Compound & Symmetry & System & Theory & Remark & Result & experiment \\
\hline
silicon monophosphide & - & neutral P vacancy defect ($\mathrm{Vac_{P}}$) in a sheet, 64-atom cell & DFT-LDA & - & computed widest gap in the density of states around E$_{F}$ 0.382 eV; computed gap between the highest occupied and lowest unoccupied levels 0.000 eV & - \\
Cd2Zn2S3Se & R3m & In substituting for Cd (site 1 of 2), 1 in 8 & r2SCAN meta-GGA & - & computed widest gap in the density of states around E$_{F}$ 1.320 eV; computed gap between the highest occupied and lowest unoccupied levels 0.000 eV & - \\
CaS$_{5}$Sn$_{2}$ & Pmmn & neutral Sn self-interstitial ($\mathrm{Sn_{i}}$), 32-atom cell & HSE06+D3(BJ) & - & computed widest gap in the density of states around E$_{F}$ 0.497 eV; computed gap between the highest occupied and lowest unoccupied levels 0.497 eV & - \\
tetragonal spinel Cu$_{2}$GeO$_{4}$ & - & - & HISS & not the ground state & computed widest gap in the density of states around E$_{F}$ 4.114 eV; computed gap between the highest occupied and lowest unoccupied levels 4.114 eV; largest atomic spin magnetic moment 0.789 μ_B & ordered moment 0.89 μB (for Cu, 2 K, neutron powder diffraction) \\
Hf2ZrS4Se2 & - & neutral Se vacancy (next to 1 Hf and 2 Zr) in a sheet, 27-atom cell & HSE12 & - & computed widest gap in the density of states around E$_{F}$ 1.547 eV; largest atomic spin magnetic moment 0.442 μ_B & - \\
β-Zn2V2O7 & C2/m & Co substituting for V, 16.7% Co & HSE06 hybrid DFT & doubtful & computed widest gap in the density of states around E$_{F}$ 1.153 eV & - \\
Ba$_{2}$BiNbO$_{6}$ & R$\bar{3}$ & - & DD-RSH-CAM & - & computed widest gap in the density of states around E$_{F}$ 3.823 eV; computed gap between the highest occupied and lowest unoccupied levels 3.823 eV & Ba2BiNbO6 (double perovskite, R-3): band gap 2.8 eV (film, 300 K, UV-vis-NIR absorption) \\
Br$_{2}$I$_{2}$Zr & P$\bar{1}$ & vanadium-on-Zr substitution, 1 in 6 & rVV10 & doubtful: it relaxed to a cell whose proportions differ from the given one's by over 8% & computed widest gap in the density of states around E$_{F}$ 0.519 eV; computed gap between the highest occupied and lowest unoccupied levels 0.263 eV & - \\
Br$_{6}$Cu$_{2}$Hf & R$\bar{3}$ & neutral Hf vacancy defect ($\mathrm{Vac_{Hf}}$), 36-atom cell & HSE06+D3(BJ) & - & computed widest gap in the density of states around E$_{F}$ 1.580 eV; computed gap between the highest occupied and lowest unoccupied levels 0.128 eV; net μ$_{spin}$ per cell 4 μ_B; largest atomic spin magnetic moment 0.385 μ_B & - \\
In3GaO6 & R-3 & Si substituting for Ga (site 1 of 2), 1 in 4 & HSE06 hybrid DFT & - & computed widest gap in the density of states around E$_{F}$ 2.730 eV; computed gap between the highest occupied and lowest unoccupied levels 0.000 eV & - \\
CaHf$_{4}$O$_{12}$Sr$_{3}$ & Pm & - & HSE06 hybrid DFT & - & computed widest gap in the density of states around E$_{F}$ 5.911 eV; computed gap between the highest occupied and lowest unoccupied levels 5.911 eV & - \\
Ga$_{3}$In$_{2}$P$_{5}$ & C2 & - & HSE06 hybrid DFT & - & computed widest gap in the density of states around E$_{F}$ 2.118 eV; computed gap between the highest occupied and lowest unoccupied levels 2.118 eV & Ga0.6In0.4P (alloy, F-43m): optical gap 1.85 eV (continuous film 3-3.5 nm thick on GaP(111), ion-implanted and annealed, light absorption edge extrapolation) \\
Bi$_{2}$O$_{10}$Se$_{3}$ & C2/c & Mg-on-Bi substitution ($\mathrm{Mg_{Bi}}$), 1 in 4 & OFR2 & - & computed widest gap in the density of states around E$_{F}$ 3.321 eV; computed gap between the highest occupied and lowest unoccupied levels 0.356 eV & - \\
HgMg$_{3}$S$_{4}$ & Cmmm & As-on-S substitution ($\mathrm{As_{S}}$) (next to 2 Hg and 4 Mg), 1 in 16 & BLYP & doubtful & computed widest gap in the density of states around E$_{F}$ 0.387 eV & - \\
Ti3SnO8 & P2 & F substituting for O (site 2 of 4), 1 in 32 & HSE06 hybrid DFT & - & computed widest gap in the density of states around E$_{F}$ 3.946 eV; computed gap between the highest occupied and lowest unoccupied levels 0.000 eV & - \\
CdHg4Zn2Te7 & Imm2 & Sb substituting for Te (site 3 of 7), 1 in 14 & HSE06 hybrid DFT & - & computed widest gap in the density of states around E$_{F}$ 0.372 eV; computed gap between the highest occupied and lowest unoccupied levels 0.000 eV & - \\
tetragonal scheelite bismuth vanadium tetraoxide & - & Zn-on-Bi substitution ($\mathrm{Zn_{Bi}}$), 12.5% Zn & HSE06 hybrid DFT & - & computed widest gap in the density of states around E$_{F}$ 3.199 eV; computed gap between the highest occupied and lowest unoccupied levels 0.000 eV & - \\
β-SeO2 & Pmc21 & V substituting for Se (site 2 of 2), 1 in 8 & GW (G0W0 from r2SCAN) & - & computed widest gap in the density of states around E$_{F}$ 3.307 eV; computed gap between the highest occupied and lowest unoccupied levels 3.307 eV & - \\
Ga5Al2PAs6 & I-4m2 & Sn substituting for As (site 2 of 3), 1 in 12 & r2SCAN meta-GGA & - & computed widest gap in the density of states around E$_{F}$ 0.798 eV; computed gap between the highest occupied and lowest unoccupied levels 0.000 eV & - \\
Nb$_{2}$S$_{9}$ & P$\bar{1}$ & Te-on-S substitution ($\mathrm{Te_{S}}$) (site 5 of 9), 2.78% Te & DFT-LDA & - & computed widest gap in the density of states around E$_{F}$ 0.872 eV; computed gap between the highest occupied and lowest unoccupied levels 0.872 eV & - \\
brownmillerite C2A & - & - & r2SCAN0 & - & computed widest gap in the density of states around E$_{F}$ 6.529 eV; computed gap between the highest occupied and lowest unoccupied levels 6.529 eV & - \\
CaCu$_{3}$O$_{4}$ & Cmmm & Ba-on-Ca substitution ($\mathrm{Ba_{Ca}}$), 1 in 4 & HSE06 hybrid DFT & doubtful & computed widest gap in the density of states around E$_{F}$ 2.524 eV; computed gap between the highest occupied and lowest unoccupied levels 2.524 eV; net μ$_{spin}$ per cell 4 μ_B; largest atomic spin magnetic moment 0.652 μ_B & - \\
O$_{6}$SnSr$_{4}$ & R$\bar{3}$c & neutral Sr vacancy defect ($\mathrm{Vac_{Sr}}$) (6-fold site), 44-atom cell & DD-RSH-CAM & - & computed widest gap in the density of states around E$_{F}$ 4.249 eV; computed gap between the highest occupied and lowest unoccupied levels 0.340 eV; net μ$_{spin}$ per cell 2 μ_B; largest atomic spin magnetic moment 0.342 μ_B & - \\
strontium hafnium oxide & Cmcm & - & HSE06 hybrid DFT & - & computed widest gap in the density of states around E$_{F}$ 5.595 eV; computed gap between the highest occupied and lowest unoccupied levels 5.595 eV & SrHfO3 (cubic perovskite, Pm-3m): band gap 6.1 eV \\
rhombohedral rubidium potassium copper arsenide Rb$_2$KCu$_3$As$_2$ & R-3m & - & DD-RSH-CAM & - & computed widest gap in the density of states around E$_{F}$ 2.534 eV; computed gap between the highest occupied and lowest unoccupied levels 2.534 eV & - \\
chalcopyrite silver indium disulfide & I$\bar{4}$2d & Pb-on-In substitution ($\mathrm{Pb_{In}}$), 1 in 8 & r2SCAN+rVV10 & - & computed widest gap in the density of states around E$_{F}$ 0.594 eV; computed gap between the highest occupied and lowest unoccupied levels 0.000 eV & undoped AgInS2 (chalcopyrite, I-42d): band gap 1.9 eV (direct, at unspecified low temperature, electroreflectance) \\
RbLaW2O8 & C2/m & - & HSE06 hybrid DFT & - & computed widest gap in the density of states around E$_{F}$ 5.282 eV; computed gap between the highest occupied and lowest unoccupied levels 5.282 eV & - \\
S$_{6}$Sn$_{2}$Te & P$\bar{3}$1m & P-on-S substitution ($\mathrm{P_{S}}$), 1 in 18 & rVV10 & - & computed widest gap in the density of states around E$_{F}$ 0.455 eV; computed gap between the highest occupied and lowest unoccupied levels 0.000 eV & - \\
copper(I) tetracyanoborate & P$\bar{4}$3m & W-on-Cu substitution ($\mathrm{W_{Cu}}$), 1 in 4 & OFR2 & - & computed widest gap in the density of states around E$_{F}$ 1.030 eV; computed gap between the highest occupied and lowest unoccupied levels 0.000 eV & - \\
Lu$_{2}$NbO$_{8}$Ta & P2 & Ti-on-Lu substitution ($\mathrm{Ti_{Lu}}$) (site 2 of 2), 1 in 4 & r2SCAN meta-GGA & - & computed widest gap in the density of states around E$_{F}$ 3.173 eV; computed gap between the highest occupied and lowest unoccupied levels 0.655 eV & - \\
cubic perovskite caesium manganese chloride & - & - & revPBE0 & - & computed widest gap in the density of states around E$_{F}$ 6.279 eV; computed gap between the highest occupied and lowest unoccupied levels 6.279 eV; largest atomic spin magnetic moment 4.506 μ_B & - \\
As$_{3}$GaIn$_{7}$P$_{5}$ & P3m1 & neutral P vacancy defect ($\mathrm{Vac_{P}}$) (site 2 of 5), 48-atom cell & M05 & doubtful & computed widest gap in the density of states around E$_{F}$ 0.457 eV; net μ$_{spin}$ per cell 1 μ_B & - \\